Calculated properties

Task: estimate the r2SCAN+rVV10 result for rhombohedral gold bismuth telluride Au2BiTe [R-3m].
Answer: product of resistivity and electron mean free path along the least favourable axis 9.97 ×10⁻¹⁶ Ω m²

Q: What does r2SCAN+rVV10 give for C10H8Cl2O3 [Cc]?
A: The volume is 10.6 Å³ per atom.
When it is measured, the volume is 11.42 Å³/atom (294 K, diffraction).

Task: estimate the r2SCAN result for orthorhombic AgPSe [Pnma].
Answer: electric field gradient V_zz at Ag -8.41 ×10²¹ V/m², η of the EFG at Ag 0.30, electric field gradient V_zz at P -7.55 ×10²¹ V/m², η of the EFG at P 0.07, electric field gradient V_zz at Se 40.8 ×10²¹ V/m² and η of the EFG at Se 0.35

Task: estimate the r2SCAN+rVV10 result for triclinic C20H32Cl9In3P4 [P1].
Answer: d_NN(C–H) 1.08 angstrom, distance between nearest carbon atoms 1.39 angstrom, d_NN(C–P) 1.81 angstrom and d_NN(In–Cl) 2.37 angstrom